Calculated properties

HfZr₂Cu [P4/mmm, #123] (on the lattice of HfZr2Ag) was studied in DFT (LDA), where its average DOS within approximately ±0.2 eV of the Fermi level equals 0.764 states/eV per atom and its average electron speed at the Fermi level equals 2.700 10⁵ m/s.
Within DFT-HSE06, SnGe [Pmma, #51] is found to have an average DOS within approximately ±0.2 eV of the Fermi level of 0.034 states/eV per atom.
Within vdW-DF-cx, Mo₂Ru₄AgAl [R3̄m, #166] is found to have an average DOS within approximately ±0.2 eV of the Fermi level of 0.352 states/eV per atom.
Ti3Mg5 [Pmmm] (on the lattice of Ti3In5) was studied in SCAN, where its average DOS within approximately ±0.2 eV of the Fermi level equals 0.638 states/eV per atom, its spin polarisation in the vicinity of the Fermi level equals -5.04 % and its highest spin magnetic moment among all atomic sites equals 1.146 μB.
In the lab, unstrained Ni3Al (cubic Cu3Au type (L1_2), Pm-3m) shows an ordered moment of 0.075 μB (for Ni, magnetisation). L12 trinickel aluminide (+2% uniaxial strain along [001], other dimensions held) was studied in revTPSS, where its average DOS within approximately ±0.2 eV of the Fermi level equals 0.729 states/eV per atom, its average electron speed at the Fermi level equals 2.670 10⁵ m/s, its spin polarisation in the vicinity of the Fermi level equals -56.84 % and its highest spin magnetic moment among all atomic sites equals 0.296 μB.
Pd3Cu5 [Cmmm] (+2.4% uniaxial strain along [001]) was studied in HSEsol (remark: doubtful: it relaxed to a cell whose proportions differ from the given one's by over 8%), where its average DOS within approximately ±0.2 eV of the Fermi level equals 0.224 states/eV per atom, its energy relative to the unstrained structure equals -1.823 meV per atom and its applied uniaxial stress (σ > 0 for tension) equals -1.916 GPa.
Within DFT-r2SCAN, Sc4Sb3Se [Cmmm] is found to have an average DOS within approximately ±0.2 eV of the Fermi level of 0.297 states/eV per atom.
Mn₂OSe [P3m1, #156] (at 1 GPa) was studied in r2SCAN+SOC, where its average DOS within approximately ±0.2 eV of the Fermi level equals 0.100 states/eV per atom, its highest spin magnetic moment among all atomic sites equals 4.556 μB and its largest orbital moment magnitude on any atom equals 0.011 μB.